First-principles data

We ran r²SCAN on L12 Rh3Zr in Pm-3m and found that its volume is 15.2 Å³/atom. In the lab, it shows a volume of 15.14 Å³/atom (diffraction).